Simulation summary

1. CsKPuBr6 (P-31c, No. 163): r2SCAN+rVV10 volume magnetization μ0M 0.12 T
2. Mg2Mn3O8 (P6_3mc, No. 186): r2SCAN+U volume magnetization μ0M 0.79 T
3. V3Te2 (I4/mmm): r2SCAN+rVV10 volume magnetization μ0M 0.10 T, P(EF) 5 %
4. Co2NiPt (I-4m2, No. 119): r2SCAN volume magnetization μ0M 1.23 T, P(EF) -63 %
5. TiVC (P3m1, No. 156): r2SCAN volume magnetization μ0M 0.22 T, P(EF) -34 %
6. Co3Ni2Pd2 (C2/m, No. 12): r2SCAN volume magnetization μ0M 1.09 T, P(EF) -67 %
7. Fe4Rh2Pd5 (C2/m, No. 12): r2SCAN volume magnetization μ0M 1.24 T, P(EF) -55 %
8. Rb2NpF7 (C2/c): r2SCAN+U volume magnetization μ0M 0.14 T
9. Mn4GeAs3 (Pmm2, No. 25): r2SCAN volume magnetization μ0M 1.19 T, P(EF) 11 %
10. Bi12O16F5 (P-1, No. 2): r2SCAN volume magnetization μ0M 0.022 T
11. CoPdSi (P4/nmm, No. 129): r2SCAN volume magnetization μ0M 0.093 T, P(EF) -40 %
12. C16H20CuN14 (P-1, No. 2): r2SCAN+rVV10 volume magnetization μ0M 0.026 T
13. Na3MnCl6 (P2_1/c, No. 14): r2SCAN+U volume magnetization μ0M 0.20 T
14. C8H5CuN7O2 (P-1, No. 2): r2SCAN+rVV10 volume magnetization μ0M 0.047 T
15. Ti6Sb2S (P-62m): r2SCAN volume magnetization μ0M 0.054 T, P(EF) 3 %
16. MnCoRhSb (F-43m, No. 216): r2SCAN volume magnetization μ0M 1.19 T, P(EF) 100 %; vs expt.: MnCoRhSb (alloy, F-43m): saturation moment per atom = 1.375 μB (5 K, SQUID magnetometry)